First-principles data

MnRuAs [#189] by MACE-MPA-0 (machine-learned potential) -> V/N 15.0 Å³ per atom [experimental value: volume 14.76 Å³/atom (diffraction)]
InAl$_4$ [#166] by PET-OMat-S (machine-learned potential) (remark: without LO-TO splitting) -> highest Γ-point phonon frequency 311 1/cm
Cu$_2$GaAlO$_4$ [#58], (001) plane strained biaxially by -4.5%, remaining dimensions unchanged by PBE -> calculated minimum direct band gap 2.115 eV
Y$_2$AlN$_3$ [#164], at p = 10 GPa by PBEsol -> V/N 11.7 Å³ per atom
PbCdSe$_2$ [#166] by r2SCAN -> calculated band gap 0.72 eV
gray Se, (0001) in-plane biaxial strain of +2% by LDA (remark: doubtful: it relaxed to a cell whose proportions differ from the given one's by over 8%) -> electron effective mass m* 0.08 m_0
RuNiAl$_3$ [#107] by PBE -> electronic density of states near the Fermi level (within about 0.2 eV) 0.318 states/eV per atom, direction-averaged Drude plasma frequency 4.039 eV, free-carrier plasma energy in the ab plane 4.611 eV, intraband plasma energy for polarisation parallel to the c axis 2.535 eV, mean ρ$_0$ × λ over crystal directions 16.37 10⁻¹⁶ Ω m², bulk resistivity × MFP, basal plane 12.69 10⁻¹⁶ Ω m²
cubic perovskite BaTiO$_3$, uniaxial [110] strain of -0.5% by PBEsol (remark: doubtful) -> hole effective mass (harmonic mean over directions) 1.127 m_0
InGa$_3$O$_6$ [#8], at p = 3 GPa by PBEsol -> calculated minimum direct band gap 1.862 eV [experimental value: In0.5Ga1.5O3 (alloy, monoclinic beta-Ga2O3 type (dominant), C2/m): band gap 4.55 eV (film)]
HfTiSnSiO$_8$ [#119], at p = 8 GPa by PBEsol -> volume change -3.435 %
MgSc$_4$CdAl$_2$ [#166], (10$\bar{1}$0) plane strained biaxially by -3%, remaining dimensions unchanged by PET-OMat-S (machine-learned potential) -> E(ε) − E(0) 21.85 meV per atom, mean in-plane normal stress in the tension-positive convention -6.004 GPa
TaWMo$_2$C$_4$ [#187], uniaxial [1$\bar{1}$00] strain of -1.5% by PBEsol -> V/N 12.0 Å³ per atom
NaLiTa$_2$S$_6$ [#65] by r2SCAN -> V/N 20.3 Å³ per atom
Ge$_2$BiSb$_3$Te$_8$ [#6], (001) plane strained biaxially by +2%, remaining dimensions unchanged by PBE0@PBE (remark: doubtful: the step to a band edge, which was taken from another method's bands, may not hold here) -> calculated minimum direct band gap 0.875 eV
zinc-blende ZnS, uniaxial [001] strain of +1.6% by PET-OMAD-S (machine-learned potential) -> V/N 19.3 Å³ per atom [experimental value: unstrained ZnS (F-43m): volume 20.51 Å³/atom (diffraction)]
Sn$_8$S$_3$Se$_5$ [#12] by PBE -> E$_{form}$ -0.42 eV atom⁻¹